Simulation summary

DFT-HSE06 gives the (11-20) facet of Al₂CS in R3m, #160 (d_slab = 6.9 Å) a calculated minimum direct band gap of 1.973 eV.

revPBE+D3(BJ) predicts that a (11-20) film of CsRbI2 (about 11 Å thick ({110} on the underlying cubic axes), with Tl for the outermost Rb) has a VBM depth below vacuum of 5.2 eV.

rev-vdW-DF2 gives Ag₃Pt in Pm-3m, #221 a near-Fermi-level density of states (DOS, window half-width ≈ 0.4 eV) of 0.295 states/eV per atom and an enthalpy of mixing ΔH_mix with respect to pure Fm-3m silver and Fm-3m platinum of 25.00 meV/atom.

DFT-PBEsol predicts that the (10-10) facet of Zr₃C₂N in P-31m, #162 (d_slab = 9.7 Å) has an average nearest-neighbor distance of 2.206 Å, a z_max − z_min of the slab's atomic positions of 8.036 Å and a shortest interatomic distance d_min of 2.082 Å.

SevenNet-0 (machine-learned potential) predicts that Ni₁₂AlGeSi₂ in I4/mmm, #139 has a K_0 of 181 GPa.

DFT-PBEsol predicts that the (100) facet of SrPd₂Ge₂ in I4/mmm, #139 (d_slab = 4.4 Å) has an average nearest-neighbor distance of 2.568 Å, a z_max − z_min of the slab's atomic positions of 2.524 Å and a shortest interatomic distance d_min of 2.460 Å.

DFT-r2SCAN gives a free-standing 2D crystal of ZrTiSe₄ in P2/m, #10 (layer number N = 1) (remark: doubtful: it includes the strain energy of another functional's geometry) a formation enthalpy of -1.4 eV/atom.

DFT-r2SCAN predicts that MgZn2-type BaMg₂ has a V/N of 34 Å^3/atom. When it is measured, the volume is 34.04 Å³/atom (293 K, diffraction).